Computed values

formula & symmetry & system & experiment & theory & calculated VBM–CBM gap [eV] \\
\hline
Al7InP6As2 & No. 5 & - & - & HSEsol & 2.2 \\
CuAlF4 & No. 65 & - & - & r²SCAN & 1.1 \\
Pb3Cd2SeTe4 & No. 166 & (11-20)-oriented surface, 6.6 Å film & - & GGA-PBEsol & 0.2 \\
BAl2P2As & No. 44 & - & - & SCAN & 1.3 \\
LiInS2 & - & (11-20) film, about 8 Å thick (on the ordered crystal's own axes), with Se for the outermost S & - & HSE06@PBE & 3.3 \\
LaAlH6 & R-3m & (11-20) surface, 12.9 Å film & - & HSE06@PBE & 3.3 \\
monoclinic Ga2S3 & Cc & (010) surface, 6.4 Å film & bulk Ga2S3 (monoclinic, Cc): band gap = 3.05 eV (single crystal, 300 K, thermoreflectance) & LDA & 1.9 \\
ordered PtGe0.5Si0.5 & No. 51 & (100)-oriented surface, 9.9 Å film & - & WC & 0.0 \\
AgCrP2Se6 & No. 5 & 2D sheet, 2 layers & - & rev-vdW-DF2 & 0.7 \\
ordered PtS0.5Se1.5 & No. 6 & 2D sheet, 2 layers & - & GGA-PBE & 0.4 \\
ZrMoO5 & Pm & - & - & GGA-PBE & 0.7 \\
In3AlGa2P3As3 & No. 8 & (010)-oriented surface, 18.3 Å film & - & PBEsol+D3 & 0.8 \\
alpha-cristobalite-like carbon dioxide & No. 92 & (100)-oriented surface, 6.1 Å film & - & LDA & 4.9 \\
vacancy-ordered double perovskite cesium hexabromostannate(IV) & - & (111)-oriented surface, 6.2 Å film & - & HSE06@PBE & 2.9 \\
Be3Mn & No. 221 & (111)-oriented surface, 9.3 Å film & - & r²SCAN & 0.0 \\
ordered Mg0.25Zn0.75O & No. 38 & - & Mg0.25Zn0.75O (alloy, P63mc): band gap = 3.83 eV (film, optical absorption) & HSE06@PBE & 3.0 \\